First-principles data

[DFT (PBEsol)] InP: average volume per atom = 25.3 Å3/atom; vs lab value: volume = 25.41 Å³/atom (diffraction)
[r2SCAN+rVV10] Al₈C₃Si₃ (P1̄, No. 2), neutral point defect V(Si) (8-fold site), simulation box of 28 atoms: electronic density of states near the Fermi level (within about 0.4 eV) = 0.225 states/eV per atom
[DFT (r2SCAN)] GaIn₂N₃ (P3m1, No. 156), point defect Hg(In) (site 1 of 2), 1 out of 8: calculated gap between the highest occupied and lowest unoccupied levels = 0.000 eV
[HSE06@PBE] BiAsSe₂Te (R3m, No. 160), two-dimensional structure, number of layers: 3 (remark: doubtful): electron affinity χ = 4.82 eV
[WC] alpha-CrSr₂O₄ (I4/mmm, No. 139): electronic density of states near the Fermi level (within about 0.2 eV) = 0.394 states/eV per atom, spin polarisation of the electronic states near the Fermi level = 95.72 %, largest on-site spin moment = 1.691 μB
[LAK] HfZrO4 (P21/c): average volume per atom = 12.9 Å3/atom
[DFT (r2SCAN)] Mo₂Zr₂C₃Si (P6₃mc, No. 186), point defect Al(Si), 25% Al doping: lattice parameter a = 3.196 Å, length of lattice vector c = 23.48 Å, ⟨dNN⟩ (dopant site, 6-fold coordination) = 2.903 Å, ΔV/V (per-atom volumes) = 0.770 %
[PBE+D3(BJ)] Sc₂F₃Br₃ (R3, No. 146): formation energy from the elements = -2.86 eV atom⁻¹
[DFT (PBEsol)] RuMo (P6̄m2, No. 187), point defect Cr(Mo), 1 out of 18: electronic density of states near the Fermi level (within about 0.4 eV) = 0.959 states/eV per atom
[PBE0@PBE] ordered NaBr₀.₅Cl₀.₅(110) surface (P4/mmm, No. 123), 14.4 Å slab: IP = 7.86 eV
[DFT (PBEsol)] SiGe (R3m), Mn substituting for Si (next to 1 Ge and 3 Si), under +2.4% of biaxial strain in the (0001) plane ({111} on the underlying cubic axes), 12.5% Mn: lattice parameter a = 8.044 Å, length of lattice vector c = 9.459 Å, ⟨dNN⟩ (dopant site, 4-fold coordination) = 2.397 Å, ΔV/V (per-atom volumes) = -0.806 %
[DFT (PBEsol)] HgCd₃Mg₂Te₆ (C2, No. 5): me* = 0.08 mₑ
[DFT (r2SCAN)] Te(111) surface (Pm3̄m, No. 221), 7.3 Å slab (remark: doubtful): electronic density of states near the Fermi level (within about 0.2 eV) = 0.755 states/eV per atom
[SevenNet-l3i5 (machine-learned potential)] rock salt TaC (Fm3̄m, No. 225), point defect Cl(C), 1 out of 16: substitutional energy = 2.63 eV
[SCAN] Li2TaNbO6 (R3), neutral Li vacancy (site 2 of 2), 40-atom cell, from the pure elements (remark: doubtful: it includes the strain energy of another functional's geometry): E_f = 5.65 eV
[PET-OMat-S (machine-learned potential)] ordered Si₀.₅Ge₀.₅O₂ (C222₁, No. 20): enthalpy of mixing ΔH_mix from the P41212 end members SiO₂ and GeO₂ = 14.84 meV per atom
[PBE+D3(BJ)] BiSbTe₃ (R3m, No. 160), two-dimensional structure, number of layers: 2 (remark: doubtful): IP = 4.83 eV
[DFT (PBEsol)] MoSe2, V substituting for Mo in a sheet, 14.3% V (remark: doubtful: the moment doesn't fit the electron count, so bands are partly filled on this k-mesh): calculated widest band gap in the vicinity of the Fermi level = 1.362 eV, calculated gap between the highest occupied and lowest unoccupied levels = 0.000 eV
[PET-MAD-S 1.6 (machine-learned potential)] ZrTi4N5 (C2/m), (100) surface, 13.1 Å film: γ_surf = 2.80 J/m²
[PET-MAD-S 1.6 (machine-learned potential)] Na₂PS₃(110) surface (C2/m, No. 12), 11.1 Å slab: γ_surf = 0.21 J/m²
[PBE+D3(BJ)] VSnS3Se (Cm), sheet, 1 layer: net magnetic moment μ = 0.14 μ_B/atom
[hybrid DFT (HSE06)] wurtzite BP (P63mc): calculated smallest direct gap = 3.655 eV; vs lab value: BP (F-43m): smallest direct gap = 4.25 eV (film, photo- and electroreflectance)
[SevenNet-0 (machine-learned potential)] Al₄P₂AsSb (Pm, No. 6), point defect Se(As), 1 out of 4: substitutional energy = -0.50 eV
[DFT (PBE)] PdTiSi₂(100) surface (Pmn2₁, No. 31), 7.8 Å slab (remark: doubtful: it includes the strain energy of another functional's geometry): γ_surf = 1.09 J/m²